## SnSi11 (Cm, no. 8)
PET-OMat-S (machine-learned potential) results
VRH shear modulus G: 54.60 GPa
polycrystalline Young's modulus (Hill): 133.5 GPa
Poisson's ratio from the Hill-averaged bulk and shear moduli: 0.223
theoretical Vickers hardness (H_v, empirical model): 8.244 GPa
isotropic aggregate V_P: 7.450 km/s
aggregate shear-wave velocity V_S: 4.450 km/s

## galena (PbS) (Fm-3m)
LDA results
VRH shear modulus G: 35.36 GPa
polycrystalline Young's modulus (Hill): 89.84 GPa
C11: 163.8 GPa
C12: 15.92 GPa
C44: 20.50 GPa
Poisson's ratio from the Hill-averaged bulk and shear moduli: 0.270
measured: shear modulus = 33 GPa (cubic, 293 K, polycrystal average from single-crystal data), Young's modulus = 70.2 GPa (300 K, from measured sound speeds, ultrasonic pulse-echo), C11 = 127 GPa (galena, single crystal, 298 K), C12 = 29.8 GPa (300 K), C44 = 23 GPa (300 K), Poisson's ratio = 0.267 (isotropic-solid value)

## ordered Cd0.2Hg0.8S (R3m, no. 160)
SevenNet-0 (machine-learned potential) results
VRH shear modulus G: 8.74 GPa
polycrystalline Young's modulus (Hill): 24.66 GPa
C11: 61.30 GPa
C12: 39.87 GPa
C13: 35.43 GPa
C33: 69.46 GPa

## silver antimonate (Fd-3m, no. 227)
PET-MAD-S 1.6+D3(BJ) (machine-learned potential) results
VRH shear modulus G: 69.98 GPa
polycrystalline Young's modulus (Hill): 180.4 GPa
C11: 222.7 GPa
C12: 102.7 GPa
C44: 77.54 GPa
Poisson's ratio from the Hill-averaged bulk and shear moduli: 0.289